Calculations on ErTi4N6 (erbium titanium nitride) (Cmcm) with DFT-r2SCAN yield a volume of 10 Å³/atom.
With r2SCAN+rVV10, we obtain for SnTe2 (tin telluride) (P-3m1) a volume of 31 Å³/atom.
With DFT-r2SCAN, we obtain for Hf15Y16AsO56 (R-3m) a volume of 13 Å³/atom.
With DFT-r2SCAN, we obtain for Pt3Cu (Cmmm) a volume of 14 Å³/atom.
Calculations on Ti16AlSi31 (titanium aluminum silicide) (C2) with DFT-r2SCAN yield a volume of 14 Å³/atom.
Calculations on Ba2SrUO6 (barium strontium uranium oxide) (Fm-3m) with DFT-r2SCAN yield a volume of 18 Å³/atom.
With DFT-r2SCAN, we obtain for Hf2CN (R-3m) a volume of 12 Å³/atom.
Calculations on PrNi3 (R-3m) with DFT-r2SCAN yield a volume of 15 Å³/atom.
Calculations on Ag3ZrTe4 (silver zirconium telluride) (P-43m) with r2SCAN+rVV10 yield a volume of 32 Å³/atom.
Calculations on CaNiIn2 (Cmcm) with r2SCAN+rVV10 yield a volume of 21 Å³/atom.
Calculations on NbCo2B4 (niobium cobalt boride) (Immm) with DFT-r2SCAN yield a volume of 8 Å³/atom.
Calculations on Zr2TaOs5B2 (zirconium tantalum osmium boride) (P4/mbm) with DFT-r2SCAN yield a volume of 14 Å³/atom.
Experimentally, RbNdTe2 (R-3m) has a volume of 38.70 Å³/atom (diffraction). With r2SCAN+rVV10, we obtain for RbNdTe2 (rubidium neodymium telluride) (R-3m) a volume of 39 Å³/atom.
With DFT-r2SCAN, we obtain for Nb5GaSb2 (niobium gallium antimonide) (I4/mcm) a volume of 18 Å³/atom.
With DFT-r2SCAN, we obtain for Sc23Ba24SbO60 (Pm) a volume of 16 Å³/atom.
With r2SCAN+rVV10, we obtain for monoclinic NbAlO4 (C2/m) a volume of 12 Å³/atom.
Calculations on TiGeO4 (Cmmm) with DFT-HSE06 yield a volume of 10 Å³/atom.
Calculations on Ta2CCl2 (P-3m1) with DFT-r2SCAN yield a volume of 18 Å³/atom.
Calculations on HgCuAgSiS4 (I-4) with r2SCAN+rVV10 yield a volume of 20 Å³/atom.
Calculations on MgTlAs (P21/m) (no spin) with optB86b-vdW yield a volume of 25 Å³/atom.
Calculations on PrNi3Ge2 (P6/mmm) with DFT-r2SCAN yield a volume of 15 Å³/atom.
With r2SCAN+rVV10, we obtain for ThSiS (I4/mmm) a volume of 22 Å³/atom.
Calculations on ordered Mg0.0625Zn0.9375BeTe2 (I-4m2) with HSEsol yield a volume of 25 Å³/atom.
With DFT-HSE06, we obtain for HfV2O6 (hafnium vanadium oxide) (Pbcn) a volume of 10 Å³/atom.